Calculated properties

Crystal, Space group, System, Method, Result, expt.
monoclinic LaFe6Pd2TlSb24, "P2, #3", -, PBEsol, E_form -0.25 eV/atom, -
monoclinic FeNbO4 (iron orthoniobate), "P2_1/c, #14", -, "HSE06, on the structure from r2SCAN+U", optical dielectric constant 5.80, -
hexagonal magnesium boron nitride, -, -, r2SCAN+rVV10, calculated density 2.42 g/cm³; energy above the lowest-energy combination of other phases 23 meV/atom; atomization energy per atom 4.80 eV/atom, "density = 2.39 g/cm³ (hexagonal, Mg3BN3(I), low-pressure phase)"
orthorhombic Be2B2O5, "Cmc2_1, #36", temperature: 300, "Boltzmann equation in PET-MAD, on a structure that the potential relaxed and DFT didn't", "mean lattice thermal conductivity κL at 300 K (BTE, machine learning potential) 62.65 W m-1 K-1; lattice thermal conductivity along the most conductive direction at 300 K from the Boltzmann transport equation with a machine-learned potential 80.71 W m-1 K-1; smallest principal value of the MLIP-based BTE lattice thermal conductivity tensor at 300 K 47.83 W m-1 K-1; lattice thermal conductivity anisotropy ratio κ_max/κ_min at 300 K (BTE, machine-learned potential) 1.69; mean phonon thermal conductivity κph at 300 K for isotopically pure material (Boltzmann transport, machine-learned force field) 63.47 W m-1 K-1; avg. phonon linewidth/frequency (300 K, BTE, ML potential) 0.44 %", -
orthorhombic MnFeNi2B4 (manganese iron nickel boride), "Pmm2, #25", -, r2SCAN, V/N 8.1 Å³/atom, -
Na2Sr2N, P-3m1, -, r2SCAN+rVV10, theoretical bandgap energy 0.00 eV, -
β-molybdenum digermanide, "I4/mmm, #139", spin-orbit: if heavy, r2SCAN, "electrical resistivity of a square nanowire 8 nm wide at 300 K (r2SCAN, with any SOC correction) 38.8 uOhm cm", -
hexagonal CaGeSeO6, "P-6c2, #188", -, r2SCAN, shear modulus G 61 GPa; Young's modulus 158 GPa, -
triclinic (C2H6)(CH4)(HCl)2(PCl2F), "P1, #1", (011) facet, r2SCAN+rVV10, surface energy 0.07 J/m2, -
orthorhombic Y2SiO5 (YSO), "Pnma, #62", -, r2SCAN, E_form -3.58 eV/atom, Y2SiO5 (C2/c): formation enthalpy = -2868 kJ/mol (high-temperature drop solution calorimetry)
monoclinic Lu2MoO6 (lutetium molybdenum oxide), "P2/c, #13", (100) facet, r2SCAN+U, surface energy 1.16 J/m2, -
LiBO2, P21/c, (10-4) surface, r2SCAN, surface energy 0.33 J/m2, -